Simulation summary

## Hf2Zr2TiN5 (Immm), -2% biaxial strain in the (010) plane
DFT-PBEsol results
cell volume per atom: 10.8 Å3/atom

## Ag (R-3m)
DFT-PBEsol results
cell volume per atom: 16.6 Å3/atom
expt.: Ag (Fm-3m): volume = 17.05 Å³/atom (293 K, diffraction)

## ZrMoS5 (Pm)
DFT (LDA) results
remark: doubtful: the cell's symmetry or starting geometry may have kept it from a lower structure
cell volume per atom: 22.2 Å3/atom

## ordered Ge0.25Si0.75 (P-4m2), +3.6% biaxial strain in the (100) plane, other dimensions held
Tersoff (force field) results
E_strained − E_unstrained: 34.48 meV per atom
average in-plane stress (tensile positive): 6.875 GPa

## Ga2YBN4 (P3m1)
r²SCAN+rVV10 results
cell volume per atom: 10.8 Å3/atom

## RhCo (R-3m), +3.6% biaxial strain in the (11-20) plane
MACE-MPA-0 (machine-learned potential) results
E_strained − E_unstrained: 42.29 meV per atom
average in-plane stress (tensile positive): 13.68 GPa

## SrAu2Se4 (I41/a)
revTPSS results
remark: doubtful: it includes the strain energy of another functional's geometry
heat of formation: -0.59 eV/atom

## Ga8Se5S3 (P3m1)
PET-OMat-S+D3(BJ) (machine-learned potential) results
heat of formation: -0.61 eV/atom

## Mg2SnGeO6 (Cm), -0.5% biaxial strain in the (100) plane
rigid-ion Morse (force field) results
cell volume per atom: 11.8 Å3/atom

## BC2As (Pmm2), -1% biaxial strain in the (100) plane
DFT-PBE results
DOS within ~0.2 eV of E_F: 0.011 states/eV per atom

## BiSb3Se2Te3S (Cm), +1.2% shear strain between [010] and [100]
PBE+D3(BJ) results
avg. NN distance r_NN: 2.865 Å
shortest Se–neighbor distance in the first coordination shell: 2.750 Å
distance from selenium to the furthest atom in its first coordination sphere: 2.887 Å

## Ti2GeO (Cmmm)
DFT-PBEsol results
heat of formation: -1.34 eV/atom

## Hf3Nb2N5 (R-3m), +1% uniaxial strain along [1-100], other dimensions held
DFT-r2SCAN results
avg. NN distance r_NN: 2.232 Å
shortest Nb–neighbor distance in the first coordination shell: 2.235 Å
distance from niobium to the furthest atom in its first coordination sphere: 2.251 Å

## GeBi2STe3, 2D slab, +1.5% uniaxial strain in its plane, at right angles to a shortest lattice vector
DFT-HSE06 results
remark: doubtful
ionisation energy: 5.51 eV

## In6As5Sb (Cm)
rSCAN results
remark: doubtful: it includes the strain energy of another functional's geometry
heat of formation: -0.35 eV/atom

## Rb2TaNbO6 (P4/mmm), +5.4% shear strain between [110] and [001]
PET-OMAD-S (machine-learned potential) results
E_strained − E_unstrained: 12.15 meV per atom
shear stress: 5.567 GPa

## hexagonal zinc telluride (P6_3mc)
DFT-r2SCAN results
cell volume per atom: 28.6 Å3/atom
expt.: volume = 27.59 Å³/atom (diffraction)

## zinc-blende ZnSe (F-43m)
PET-OMat-S+D3(BJ) (machine-learned potential) results
bulk modulus: 63 GPa
expt.: bulk modulus = 62 GPa (zincblende, ultrasonic)

## ordered AlP0.2As0.8 (R3m)
DFT-PBEsol results
elastic modulus C13: 39.69 GPa
elastic modulus C33: 145.7 GPa
elastic modulus C44: 35.76 GPa
Poisson's ratio (Voigt–Reuss–Hill average): 0.271
H_V (empirical estimate): 6.133 GPa
speed of sound (longitudinal, polycrystalline): 6.119 km/s

## In3GaP3As (Pmm2)
DFT-PBEsol results
cell length a: 4.104 Å
b: 8.240 Å
cell parameter along the c axis: 5.810 Å
crystal density: 4.918 g/cm3
avg. NN distance r_NN: 2.472 Å
shortest In–neighbor distance in the first coordination shell: 2.537 Å

## beta-Pd3Mg (Pm-3m)
DFT-PBE results
DOS within ~0.2 eV of E_F: 1.002 states/eV per atom
VRH shear modulus G: 39.50 GPa
Young's modulus E in the Hill approximation: 107.6 GPa
elastic modulus C11: 156.7 GPa
elastic modulus C12: 117.2 GPa
elastic modulus C44: 62.61 GPa

## sodium manganese dioxide (NaMnO2) (P-1), +1% uniaxial strain along [001]
DFT-PBE results
cell volume per atom: 11.3 Å3/atom
expt.: unstrained NaMnO2 (C2/m): volume = 10.70 Å³/atom (diffraction)

## rock salt vanadium monohydride
DFT-PBEsol results
DOS within ~0.2 eV of E_F: 0.777 states/eV per atom
average v_F: 3.100 10⁵ m/s

## AuGaSe2 (P3m1), at 2 GPa
DFT-PBE results
DOS within ~0.2 eV of E_F: 0.289 states/eV per atom

## γ-gallium(II) selenide (R3m), -1.5% biaxial strain in the (0001) plane
PBE+D3(BJ) results
remark: without LO-TO splitting
highest optical phonon frequency at Γ: 309 1/cm
expt.: unstrained GaSe (γ, R3m): highest zone-centre phonon = 307.4 cm⁻¹ (single crystal, 298 K, A1 mode, Raman scattering)

## CoNi3Si8 (Cmmm)
DFT-PBE results
cell volume per atom: 13.3 Å3/atom

## TiAl3N4 (P-43m)
DFT-PBEsol results
heat of formation: -1.34 eV/atom

## ordered Sn0.25Si0.75C (Amm2)
DFT-PBE results
calculated bandgap energy: 0.85 eV

## EuBi3 (P4/mmm)
DFT (LDA) results
calculated bandgap energy: 0.00 eV

## TiIrBr6 (C2/c)
DFT-PBEsol results
net magnetic moment μ: 0.12 Bohr magnetons per atom

## CsMn2P2 (I4/mmm), spins alternating (110) planes
DFT-PBEsol results
calculated bandgap energy: 0.00 eV

## W3VSe6Te2 (P3m1)
PBE+D3(BJ) results
crystal density: 8.875 g/cm3
avg. NN distance r_NN: 2.557 Å
cell length a: 3.339 Å
cell parameter along the c axis: 25.80 Å
average nearest-neighbor distance at the 6-coordinate V site: 2.492 Å